DFT results

formula  space group  system  theory  remark  result  observed
Au1 Ru1 Sb6  C2/m  -  r2SCAN+rVV10  -  compression modulus 86 GPa  -
Ca2Ge7O16  P-4b2  As on Ge's site  the study of a defect (r2SCAN, against HSE06's band edges, with one trapped carrier's self-interaction removed)  -  mid-gap defect formation energy in the most favourable chemical-potential limit 0.02 eV  -
Ga1 O6 Sc1 Zn3  R3m  (11-20) surface plane  the study of adsorption in HSE06 (starting from r2SCAN's structures)  -  ΔE_ads(H2O) at the HSE06 level -1.32 eV  -
BeAl2O4  Pnma  -  HSE06  -  calculated direct gap Eg^dir 8.38 eV  band gap = 9.0 eV (single crystal, 300 K, estimate from VUV reflection and luminescence excitation spectra)
Hf2ZnN  P63/mmc  (0001) surface  RPBE  -  non-dissociative CO adsorption energy with the RPBE functional -2.17 eV  -
antimony triazide (Sb(N3)3)  P-1  substitutional Y on the Sb site (Y_Sb)  the study of a defect (r2SCAN+rVV10, against HSE06's band edges)  -  mid-gap defect formation energy in the most favourable chemical-potential limit -2.22 eV  -
Cu16 Fe8 Rh1 Se32 Si7  C2  -  r²SCAN  -  heat of formation -0.35 eV/atom  -
Au12 In3 Zn1  Pmm2  -  r²SCAN  -  compression modulus 128 GPa  -
silver hexafluorophosphate (AgPF6)  Fm-3m  -  DD-RSH-CAM  -  calculated DD-RSH-CAM band gap 10.44 eV  -
L11 NiCu  -  (01-12) surface plane  r²SCAN  -  r2SCAN-calculated fluorine adsorption energy ΔE_F -0.50 eV  -
Al1 Cr1 Cu1  P4/nmm  -  r²SCAN  -  average energy of a set of vacancies 0.75 eV  -
Co1 Er2 Ga3  P63/mmc  (10-11) surface plane  r²SCAN  on (10−11), next to Co and Er  energy barrier for H2 dissociation from the molecularly adsorbed state (r²SCAN) 0.31 eV; kinetic barrier to dissociative adsorption of H2 gas with the r2SCAN meta-GGA 0.081 eV; adsorption energy ΔE_ads of H2 dissociated into neighboring fragments, calculated with r2SCAN -1.07 eV; transition-state energy ETS for dissociative adsorption of H2 (r²SCAN) 0.08 eV  -
Al2 O7 Si2  C2/c  H in an interstitial position (H_i)  derived from HSE06, and from the study of a defect (r2SCAN, against HSE06's band edges)  -  E_form(H⁺) at the H donor level 2.77 eV  -
In15 Rh1 S16 Te8  Cm  -  HSEsol  -  volume 30.9 Å^3/atom  -
wurtzite zinc telluride  P63mc  Pd in an interstitial position (Pd_i)  the study of a defect in DD-RSH-CAM (with r2SCAN+rVV10's lattice and size correction)  -  EC − ED (DD-RSH-CAM) 2.63 eV; DD-RSH-CAM depth of the defect's deepest level from the nearer band edge 0.20 eV  -
Co1 Fe7  Im-3m  O in an interstitial position (O_i)  r²SCAN  with a doubt in its output  binding energy Eb of one inserted O atom 1.15 eV  -